{"formula": "rutile-type silicon(IV) oxide", "case": "Cd incorporated on the Si sublattice, 1 in 16", "xc": "DFT (r2SCAN)", "theoretical max. energy gap near EF [eV]": 5.866, "theoretical HOMO-LUMO gap [eV]": 0.000, "experimental value": "undoped SiO2 (P42/mnm): optical gap = 8.75 eV (single crystal, 290 K, optical absorption threshold)"}
{"formula": "Co7NiSiGe3", "sg": "Pm", "case": "Ir substituting for Co (site 5 of 7), 1 in 14", "xc": "DFT (r2SCAN)", "lattice parameter along the a axis [Å]": 5.005, "b [Å]": 3.818, "lattice constant c [Å]": 7.145, "doped-site bond distance d_avg, averaged over the 13 nearest neighbours [Å]": 2.618, "relative change in mean atomic volume [%]": 2.006}
{"formula": "ordered GaP₀.₈Sb₀.₂", "sg": "No. 8", "case": "neutral interstitial Ga, 30-atom cell, from the pure elements", "xc": "DFT (PBEsol)", "formation energy [eV]": 2.85}
{"formula": "LaPd4Se2", "sg": "P42/mnm", "case": "Ba substituting for La, 1 in 4", "xc": "r2SCAN+rVV10", "substitutional energy [eV]": 0.78}